{"compound": "NiVOSeBr", "space_group": "Pmmn", "method": "r2SCAN", "remark": "the magnetic order is undecided", "largest atom-resolved magnetic moment [Bohr magnetons]": 1.55, "saturation magnetic polarisation J_s [T]": 0.39, "absolute value of the spin polarization at E_F [%]": 10, "energy of the lowest non-ferromagnetic order relative to the ferromagnetic state [meV per magnetic atom]": 0.0}
{"compound": "AlCo4Mn2Nb", "space_group": "P4/mmm", "method": "r2SCAN", "largest atom-resolved magnetic moment [Bohr magnetons]": 3.39, "saturation magnetic polarisation J_s [T]": 1.19, "absolute value of the spin polarization at E_F [%]": 63, "energy of the lowest non-ferromagnetic order relative to the ferromagnetic state [meV per magnetic atom]": 123}
{"compound": "Fe2O4Pb", "space_group": "Pnma", "method": "r2SCAN+U", "largest atom-resolved magnetic moment [Bohr magnetons]": 3.98, "saturation magnetic polarisation J_s [T]": 0.00, "energy of the lowest non-ferromagnetic order relative to the ferromagnetic state [meV per magnetic atom]": -96}
{"compound": "Na4GaVO4", "space_group": "R-3m", "method": "r2SCAN", "largest atom-resolved magnetic moment [Bohr magnetons]": 1.58, "saturation magnetic polarisation J_s [T]": 0.00, "absolute value of the spin polarization at E_F [%]": 0.00, "energy of the lowest non-ferromagnetic order relative to the ferromagnetic state [meV per magnetic atom]": -50}
{"compound": "MnO3Tc", "space_group": "Pnma", "method": "r2SCAN+U", "largest atom-resolved magnetic moment [Bohr magnetons]": 4.17, "saturation magnetic polarisation J_s [T]": 0.00, "energy of the lowest non-ferromagnetic order relative to the ferromagnetic state [meV per magnetic atom]": -152}
{"compound": "AsCoV", "space_group": "F-43m", "method": "OFR2", "largest atom-resolved magnetic moment [Bohr magnetons]": 0.98, "saturation magnetic polarisation J_s [T]": 0.28, "absolute value of the spin polarization at E_F [%]": 100, "energy of the lowest non-ferromagnetic order relative to the ferromagnetic state [meV per magnetic atom]": 48}
{"compound": "GeMn2O6", "space_group": "C2/m", "method": "HSE06", "largest atom-resolved magnetic moment [Bohr magnetons]": 2.67, "saturation magnetic polarisation J_s [T]": 0.74}
{"compound": "CuWO4", "space_group": "P-1", "method": "r2SCAN+U", "remark": "the magnetic order is undecided", "largest atom-resolved magnetic moment [Bohr magnetons]": 0.77, "saturation magnetic polarisation J_s [T]": 0.04, "energy of the lowest non-ferromagnetic order relative to the ferromagnetic state [meV per magnetic atom]": -0.3, "experimental value": "CuWO4 (triclinic cuproscheelite, P-1): ordered moment 0.67 μB (for Cu)"}
{"compound": "LaMn2NTe2", "space_group": "Imm2", "method": "r2SCAN", "largest atom-resolved magnetic moment [Bohr magnetons]": 3.54, "saturation magnetic polarisation J_s [T]": 0.00, "energy of the lowest non-ferromagnetic order relative to the ferromagnetic state [meV per magnetic atom]": -209}
{"compound": "MoNCl", "space_group": "Pmmn", "method": "r2SCAN", "largest atom-resolved magnetic moment [Bohr magnetons]": 0.52, "saturation magnetic polarisation J_s [T]": 0.00, "absolute value of the spin polarization at E_F [%]": 0.00, "energy of the lowest non-ferromagnetic order relative to the ferromagnetic state [meV per magnetic atom]": -54}
{"compound": "Nb2O9V4", "space_group": "P-1", "method": "r2SCAN+U", "largest atom-resolved magnetic moment [Bohr magnetons]": 2.09, "saturation magnetic polarisation J_s [T]": 0.00, "energy of the lowest non-ferromagnetic order relative to the ferromagnetic state [meV per magnetic atom]": -130}
{"compound": "CLa4N2O", "space_group": "I4/mmm", "method": "PBEsol", "remark": "the magnetic order is undecided", "largest atom-resolved magnetic moment [Bohr magnetons]": 0.04, "saturation magnetic polarisation J_s [T]": 0.05, "absolute value of the spin polarization at E_F [%]": 7}
{"compound": "Fe17Ga8MnTa6", "space_group": "I4mm", "method": "r2SCAN", "remark": "the magnetic order is undecided", "largest atom-resolved magnetic moment [Bohr magnetons]": 3.03, "saturation magnetic polarisation J_s [T]": 0.00, "absolute value of the spin polarization at E_F [%]": 3, "energy of the lowest non-ferromagnetic order relative to the ferromagnetic state [meV per magnetic atom]": -111}
{"compound": "Fe2MnRh3", "space_group": "P-3m1", "method": "r2SCAN", "largest atom-resolved magnetic moment [Bohr magnetons]": 3.93, "saturation magnetic polarisation J_s [T]": 1.96, "absolute value of the spin polarization at E_F [%]": 3, "energy of the lowest non-ferromagnetic order relative to the ferromagnetic state [meV per magnetic atom]": 67}
{"compound": "C14 Co2Mg", "space_group": "P63/mmc", "method": "r2SCAN", "largest atom-resolved magnetic moment [Bohr magnetons]": 1.87, "saturation magnetic polarisation J_s [T]": 0.94, "absolute value of the spin polarization at E_F [%]": 61, "energy of the lowest non-ferromagnetic order relative to the ferromagnetic state [meV per magnetic atom]": 67}
{"compound": "Fe3ReV6", "space_group": "R-3m", "method": "r2SCAN", "largest atom-resolved magnetic moment [Bohr magnetons]": 2.39, "saturation magnetic polarisation J_s [T]": 0.00, "absolute value of the spin polarization at E_F [%]": 0.00}
{"compound": "Cu5Al9TiS20", "space_group": "Cm", "method": "r2SCAN", "remark": "the magnetic order is undecided", "largest atom-resolved magnetic moment [Bohr magnetons]": 0.13, "saturation magnetic polarisation J_s [T]": 0.00, "absolute value of the spin polarization at E_F [%]": 1, "energy of the lowest non-ferromagnetic order relative to the ferromagnetic state [meV per magnetic atom]": 0.0}
{"compound": "MnPt2Si2Ti", "space_group": "Pmn21", "method": "r2SCAN", "largest atom-resolved magnetic moment [Bohr magnetons]": 3.79, "saturation magnetic polarisation J_s [T]": 0.43, "absolute value of the spin polarization at E_F [%]": 22, "energy of the lowest non-ferromagnetic order relative to the ferromagnetic state [meV per magnetic atom]": 16}
{"compound": "CrIO6Se", "space_group": "P3", "method": "r2SCAN+U", "largest atom-resolved magnetic moment [Bohr magnetons]": 2.47, "saturation magnetic polarisation J_s [T]": 0.28, "energy of the lowest non-ferromagnetic order relative to the ferromagnetic state [meV per magnetic atom]": 1}
{"compound": "B8MgNiO14", "space_group": "Amm2", "method": "r2SCAN+U", "largest atom-resolved magnetic moment [Bohr magnetons]": 1.72, "saturation magnetic polarisation J_s [T]": 0.00, "energy of the lowest non-ferromagnetic order relative to the ferromagnetic state [meV per magnetic atom]": -2}
{"compound": "B4Co3Fe", "space_group": "Pmn21", "method": "r2SCAN", "largest atom-resolved magnetic moment [Bohr magnetons]": 1.78, "saturation magnetic polarisation J_s [T]": 0.00, "absolute value of the spin polarization at E_F [%]": 0.00, "energy of the lowest non-ferromagnetic order relative to the ferromagnetic state [meV per magnetic atom]": -35}
{"compound": "MgNiO2", "space_group": "P4/mmm", "method": "r2SCANh", "largest atom-resolved magnetic moment [Bohr magnetons]": 1.64, "saturation magnetic polarisation J_s [T]": 0.00, "energy of the lowest non-ferromagnetic order relative to the ferromagnetic state [meV per magnetic atom]": -143}
{"compound": "K2MgSb", "space_group": "Cmcm", "method": "r2SCAN", "remark": "the magnetic order is undecided", "largest atom-resolved magnetic moment [Bohr magnetons]": 0.11, "saturation magnetic polarisation J_s [T]": 0.07, "absolute value of the spin polarization at E_F [%]": 87}
{"compound": "B6Mn4O13", "space_group": "I-43m", "method": "r2SCAN+U", "largest atom-resolved magnetic moment [Bohr magnetons]": 4.07, "saturation magnetic polarisation J_s [T]": 0.00, "energy of the lowest non-ferromagnetic order relative to the ferromagnetic state [meV per magnetic atom]": -44}
{"compound": "AsP2Ru3Ti3", "space_group": "Cm", "method": "r2SCAN+rVV10", "remark": "the magnetic order is undecided", "largest atom-resolved magnetic moment [Bohr magnetons]": 0.29, "saturation magnetic polarisation J_s [T]": 0.00, "absolute value of the spin polarization at E_F [%]": 0.00, "energy of the lowest non-ferromagnetic order relative to the ferromagnetic state [meV per magnetic atom]": 0.0}
{"compound": "As2Ca9MnO16", "space_group": "R-3m", "method": "r2SCAN+U+rVV10", "remark": "the magnetic order is undecided", "largest atom-resolved magnetic moment [Bohr magnetons]": 2.73, "energy of the lowest non-ferromagnetic order relative to the ferromagnetic state [meV per magnetic atom]": 0.0}
{"compound": "Nb2NiO6", "space_group": "P42/mnm", "method": "r2SCAN+U", "largest atom-resolved magnetic moment [Bohr magnetons]": 1.70, "saturation magnetic polarisation J_s [T]": 0.00, "energy of the lowest non-ferromagnetic order relative to the ferromagnetic state [meV per magnetic atom]": -4}
{"compound": "CdCu3FeGaO12Ta2", "space_group": "P-1", "method": "r2SCAN+U", "remark": "the magnetic order is undecided", "largest atom-resolved magnetic moment [Bohr magnetons]": 4.03, "saturation magnetic polarisation J_s [T]": 0.11, "energy of the lowest non-ferromagnetic order relative to the ferromagnetic state [meV per magnetic atom]": -22}
{"compound": "Fe2H13Mn5", "space_group": "P-1", "method": "r2SCAN", "largest atom-resolved magnetic moment [Bohr magnetons]": 3.69, "saturation magnetic polarisation J_s [T]": 0.00, "absolute value of the spin polarization at E_F [%]": 0.00, "energy of the lowest non-ferromagnetic order relative to the ferromagnetic state [meV per magnetic atom]": -167}
{"compound": "H6Sc2Tc", "space_group": "Fm-3m", "method": "r2SCAN", "remark": "the magnetic order is undecided", "largest atom-resolved magnetic moment [Bohr magnetons]": 0.19, "saturation magnetic polarisation J_s [T]": 0.10, "absolute value of the spin polarization at E_F [%]": 47, "energy of the lowest non-ferromagnetic order relative to the ferromagnetic state [meV per magnetic atom]": 1.8}
{"compound": "CoRuSi2", "space_group": "P4/mmm", "method": "r2SCAN", "remark": "the magnetic order is undecided", "largest atom-resolved magnetic moment [Bohr magnetons]": 1.06, "saturation magnetic polarisation J_s [T]": 0.25, "absolute value of the spin polarization at E_F [%]": 34, "energy of the lowest non-ferromagnetic order relative to the ferromagnetic state [meV per magnetic atom]": 0.0}
{"compound": "Fe2Ga2LiO8Rh", "space_group": "P43212", "method": "r2SCAN+U", "largest atom-resolved magnetic moment [Bohr magnetons]": 3.78, "saturation magnetic polarisation J_s [T]": 0.00, "energy of the lowest non-ferromagnetic order relative to the ferromagnetic state [meV per magnetic atom]": -20}